DFT results

LiBr (space group Pm-3m)
functional: GW (G0W0@PBE)
computed bandgap energy: 4.9 eV
measured: LiBr (rock salt, Fm-3m): band gap = 7.6 eV (mostly low-temperature values)

MgHfO3 (space group R3m, no. 160)
functional: HSE06 hybrid DFT
computed bandgap energy: 3.3 eV

ordered Si0.125Ge0.875 (space group Pmm2, no. 25), +2.25% [100]/[010] shear strain
functional: RPBE
computed bandgap energy: 0.0 eV

FeSi-type RhSn, under uniaxial strain of +1% in the [110] direction
functional: r2SCAN meta-GGA
computed bandgap energy: 0.0 eV

B2NP (space group P3m1, no. 156), (11-20)-plane biaxial strain: +2%, cell clamped out of plane
functional: GFN1-xTB (tight binding)
computed bandgap energy: 0.7 eV

InGaO3 (space group I4/mcm, no. 140)
functional: PBE0@PBE
computed bandgap energy: 2.3 eV
measured: InGaO3 (β-Ga2O3 type, C2/m): band gap = 3.3 eV (approximate)

Ba2TaTiO6 (space group Fm-3m, no. 225)
functional: LDA (VWN)
computed bandgap energy: 0.0 eV

LuAl2N3 (space group Immm, no. 71)
functional: DFT (PBE)
computed bandgap energy: 1.4 eV

Si6C (space group R3m, no. 160)
functional: GFN1-xTB (tight binding)
remark: doubtful: so small a gap may close between the k-points
computed bandgap energy: 0.0 eV

MnO2 (space group P42nm, no. 102)
functional: revPBE
computed bandgap energy: 0.4 eV
measured: MnO2 (P42/mnm): band gap = 0.26 eV (powder)

HfSi5Ge6 (space group C2, no. 5)
functional: DFT (PBE)
computed bandgap energy: 0.4 eV

ordered W0.5Mo0.5S2 (space group R3m, no. 160), under uniaxial strain of +1% in the [11-20] direction
functional: PBE+D3(BJ)
computed bandgap energy: 0.8 eV
measured: W0.5Mo0.5S2 (R3m): optical gap = 1.87 eV (nanostructure, 1 layer, 295 K, reflectance contrast)

Cs2SnI6 double perovskite, (001) in-plane biaxial strain of -2%
functional: PBEsol+D3(BJ)
computed bandgap energy: 0.0 eV

VW2MoSi8 (space group P2/m, no. 10), (010) in-plane biaxial strain of -1%
functional: r2SCAN meta-GGA
computed bandgap energy: 0.0 eV

Cd2AsCl (space group P3m1, no. 156), (0001) in-plane biaxial strain of +2.4%
functional: B3PW91
remark: doubtful: the run may have ended in a false, metastable or unconverged electronic or spin state
computed bandgap energy: 0.5 eV

Co2Pd (space group P-3m1), +1.5% biaxial strain in the (0001) plane
functional: DFT (PBEsol)
computed bandgap energy: 0.0 eV